Compound, Symmetry, Theory, Remark, Enthalpy of formation [eV/atom], observed
InGa3P3Sb, "Pm, no. 6", r2SCAN+rVV10, doubtful: it includes the strain energy of another functional's geometry, -0.31, -
Al6P5As, "P3m1, no. 156", MS2, -, -0.73, -
Au3TaS3Te, "R3m, no. 160", rSCAN, doubtful: it includes the strain energy of another functional's geometry, -0.40, -
Ni2Si3, P63/mmc, rMS-RPBEl, -, -0.37, -
Na2YScSeS3, "Pm, no. 6", DFT (r2SCAN), -, -2.05, -
Cs2TeCl4I2, I4/m, SevenNet-0+D3(BJ) (machine-learned potential), doubtful: it relaxed to a cell whose proportions differ from the given one's by over 8%, -1.40, -
La3SbBi2, "P-3m1, no. 164", MACE-MPA-0 (machine-learned potential), -, -1.14, -
Mo3RhPt2, "P4/mmm, no. 123", PET-OMat-S (machine-learned potential), -, -0.25, -
Hf4N, "Pm-3m, no. 221", DFT (r2SCAN), -, -0.76, -
BeAg2PbSe4, "I-4, no. 82", r2SCAN+rVV10, -, -0.34, -
La2InN, "P63/mmc, no. 194", DFT-LDA, doubtful: it includes the strain energy of another functional's geometry, -0.95, -
Rb4Li4Te3Se, "I4mm, no. 107", DFT (r2SCAN), -, -1.28, -
HfZrSn2S8, "Cm, no. 8", DFT-LDA, doubtful: it includes the strain energy of another functional's geometry, -1.10, -
Zr3In2Ga, "P4/mmm, no. 123", DFT (r2SCAN), -, -0.49, -
NbCu2Ag, "P4/mmm, no. 123", r2SCAN+SOC, -, 0.11, -
ScRhCuSi2, "I-4m2, no. 119", PET-OMat-S (machine-learned potential), -, -0.73, -
V2Pd, P4/nmm, PET-OMat-S (machine-learned potential), -, -0.18, -
BaCaNi2Ru2Ge4, "C222, no. 21", AM05, doubtful: it includes the strain energy of another functional's geometry, -0.46, -
Ga5Sn, "Cmmm, no. 65", DFT (r2SCAN), -, 0.18, -
Al4SbPBi2, "I-4, no. 82", hybrid DFT (HSE06), -, -0.23, -
Sc2HfAlN, P4/mmm, MACE-MPA-0 (machine-learned potential), -, -1.03, -
TaTiRu3, "Cmcm, no. 63", DFT (PBEsol), -, -0.34, -
Cs2BaSrF6, "Fm-3m, no. 225", MS1, -, -3.40, -
Pt3Al, "P-6m2, no. 187", WC, -, -0.48, "Pt3Al (P4/mbm): formation enthalpy = -280 kJ/mol, or -0.7255 eV/atom (quoted from the de Boer 1988 and Pretorius 1991 compilations)"
Ru5Si, "Cmmm, no. 65", vdW-DF-cx, doubtful: it includes the strain energy of another functional's geometry, -0.01, -
SbGa3NAs3, "Pm, no. 6", DFT (PBEsol), -, -0.02, -
In2BAlAs4, "R3m, no. 160", hybrid DFT (HSE06), -, -0.10, -
CaNi3Zn2, "P6/mmm, no. 191", DFT-LDA, -, -0.29, -
Zn3Sn2SiP6, C2, r2SCAN+rVV10, -, -0.29, -
GeSSe, "P21/m, no. 11", r2SCAN+rVV10, -, -0.26, -
MgZn2Al3, "Cmmm, no. 65", DFT (r2SCAN), -, 0.03, -
Sn2Cd2STe2Se, "Pm, no. 6", r2SCAN+rVV10, -, -0.41, -